Calculated properties

r2SCAN predicts that NaZr8Al2Bi4N4 (#6) has a volume per atom of 20.0 A^3/atom.
r2SCAN gives FeSi-type AuBe a volume per atom of 12.9 A^3/atom. Measurements on it find a volume of 12.71 Å³/atom (diffraction).
r2SCAN+rVV10 gives Na2(BH4)Br (I41/a) a volume per atom of 12.9 A^3/atom.
r2SCAN+rVV10 predicts that La2IrSi3 (#20) has a volume per atom of 21.4 A^3/atom.
r2SCAN predicts that Sr3N2H4 (#12) has a volume per atom of 14.7 A^3/atom.
r2SCAN+rVV10 predicts that niobium ditelluride (NbTe2) (#194) has a volume per atom of 28.0 A^3/atom. As measured, NbTe2 (C2/m) has a volume of 26.20 Å³/atom (diffraction).
r2SCAN+rVV10 predicts that ThTeF2 (P4/nmm) has a volume per atom of 21.4 A^3/atom.
r2SCAN gives Ba4Ga6O13 (#217) a volume per atom of 18.8 A^3/atom.
r2SCAN+rVV10 gives AgInHfS4 (#91) a volume per atom of 22.4 A^3/atom.
r2SCAN predicts that Zr2SiPSe2 (#115) has a volume per atom of 20.2 A^3/atom.
r2SCAN+rVV10 gives Mg5Al2Te8 (I-4m2) a volume per atom of 32.8 A^3/atom.
r2SCAN predicts that Ni2Pt7Zn7Ga2 (#65) has a volume per atom of 13.7 A^3/atom.
r2SCAN predicts that Pd5Cd (Cmmm) has a volume per atom of 15.5 A^3/atom.
r2SCAN+U+rVV10 gives VF4 (C2/c) a volume per atom of 13.1 A^3/atom. In the lab, VF4 (P21/c) shows a volume of 12.83 Å³/atom (diffraction).
r2SCAN predicts that Li2Mo3Te4 (P-1) has a volume per atom of 22.8 A^3/atom.
r2SCAN+rVV10 gives indium monoselenide (InSe) (#58) a volume per atom of 26.3 A^3/atom.